Computed values

With PBEsol, we obtain for CuSiSb2 (space group No. 123) (remark: without LO-TO splitting) a maximum zone-center phonon frequency (no LO-TO splitting) of 151 cm^-1.
Calculations on SnPbTi2O6 (space group No. 99) with PBE yield a formation energy per atom of -2.33 eV per atom.
With PBE, we obtain for MgMnSe2 (space group No. 115) a V/N of 25.8 Å3/atom.
Experimentally, TaC (Fm-3m) has a formation enthalpy of -35 kcal/mol (298 K). With PBE, we obtain for rock-salt TaC (space group Fm-3m) a formation energy per atom of -0.65 eV per atom.
With MACE-MPA-0 (machine-learned potential), we obtain for K4SnO4 (space group P-1) (-0.5% biaxial strain in the (001) plane) an energy relative to the unstrained structure of 0.171 meV/atom and an average in-plane stress (tensile positive) of -0.259 GPa.
With PBE, we obtain for Hf3Si3N8 (space group No. 174) a mass density of 6.323 g/cm³, an avg. NN distance r_NN of 1.838 angstrom, a cell parameter a of 8.371 angstrom, a c-axis length of 3.167 angstrom and an average Hf-site bond length (4 nearest neighbors) of 2.030 angstrom.
Calculations on Ba2TiRuO6 (space group No. 123) (pressurized to 4 GPa) with PBE yield a density of states N(E) averaged over approximately E_F ± 0.2 eV of 0.372 states/eV per atom and a near-E_F spin polarization of 17.70 %.
Calculations on Ta2ReMoP4 (space group P3m1) with PET-OMat-S (machine-learned potential) yield a V/N of 15.1 Å3/atom.
In experiments on CdS (phase not stated), the band gap is 2.4 eV (direct, bulk). With HSE06@PBE, we obtain for CdS (space group P63mc) a theoretical band-gap energy of 1.92 eV.
Calculations on K2TaNbO6 (space group Pmm2) (+2.4% shear strain between [001] and [100]) with PBE (remark: doubtful: the cells may differ in a second way, such as a distortion that only some of them made, so their differences needn't come from the stated change) yield a theoretical smallest direct gap of 2.260 eV.
Measurements on Ga0.75Al0.25As (alloy, F-43m) find a band gap of 1.81 eV (film, 300 K, direct, reflectivity). Calculations on ordered Ga0.75Al0.25As (space group No. 8) with HSE06@PBE yield a theoretical band-gap energy of 1.40 eV.
As measured, unstrained Li2SrTa2O7 (I4/mmm) has a volume of 11.83 Å³/atom (diffraction). Calculations on layered perovskite Li2SrTa2O7 (space group No. 139) ((001) biaxial strain, ε = +2.4%) with LDA yield a V/N of 11.5 Å3/atom.